{"formula": "InGaTe2 (indium gallium telluride)", "sg": "R3m, #160", "xc": "PET-MAD-S 1.6+D3(BJ) (machine-learned potential)", "average volume per atom [Å³/atom]": 32.7}
{"formula": "rammelsbergite (NiAs2)", "sg": "Pnnm, #58", "case": "uniaxial [010] strain of +3.6%", "xc": "PET-OMat-S (machine-learned potential)", "average volume per atom [Å³/atom]": 16.8, "observed": "unstrained NiAs2 (Pnnm): volume = 16.29 Å³/atom (diffraction)"}
{"formula": "InGa3S4 (indium gallium sulfide)", "sg": "P3m1, #156", "xc": "PBE+D3(BJ)", "average volume per atom [Å³/atom]": 22.6}
{"formula": "Ta4GeC3", "sg": "P-43m, #215", "xc": "r2SCAN", "average volume per atom [Å³/atom]": 16.1}
{"formula": "phenacite-type Ge3N4", "case": "biaxial ε∥ = -0.75%, (0001) plane", "xc": "PET-MAD-S 1.6 (machine-learned potential)", "average volume per atom [Å³/atom]": 12.2}
{"formula": "Ga3NSb2", "sg": "Immm", "xc": "rev-vdW-DF2", "average volume per atom [Å³/atom]": 20.1}
{"formula": "In2TeSe", "sg": "R3m, #160", "xc": "optB88-vdW", "average volume per atom [Å³/atom]": 33.6}
{"formula": "Li4ZrTiSi2O10", "sg": "P4mm, #99", "case": "biaxial ε∥ = +1.2%, (001) plane", "xc": "PET-OMat-S (machine-learned potential)", "average volume per atom [Å³/atom]": 10.9}
{"formula": "CdZnSeTe", "sg": "R3m", "xc": "PBE", "average volume per atom [Å³/atom]": 23.5}
{"formula": "Sc2ZnSiO6", "sg": "P-6m2, #187", "xc": "MACE-MPA-0 (machine-learned potential)", "average volume per atom [Å³/atom]": 11.5}
{"formula": "intermetallic MnFe3", "sg": "P-6m2, #187", "xc": "PBE", "average volume per atom [Å³/atom]": 10.3}
{"formula": "In4Se3S", "sg": "P3m1, #156", "case": "P3m1-ordered, unlike-pair fraction 0%", "xc": "PBE+D3(BJ)", "average volume per atom [Å³/atom]": 28.4}
{"formula": "Lu4Y2O9", "sg": "R3", "xc": "MACE-MPA-0 (machine-learned potential)", "average volume per atom [Å³/atom]": 13.1}
{"formula": "NaNi2AgF7", "sg": "C2/c", "xc": "PBE+U", "average volume per atom [Å³/atom]": 12.8}
{"formula": "KAlZr2O6 (potassium aluminum zirconium oxide)", "sg": "P4/mmm, #123", "xc": "MACE-MPA-0 (machine-learned potential)", "average volume per atom [Å³/atom]": 14.4}
{"formula": "B2 MgSc", "sg": "Pm-3m", "case": "-1.6% uniaxial strain along [110]", "xc": "PBE", "average volume per atom [Å³/atom]": 23.1}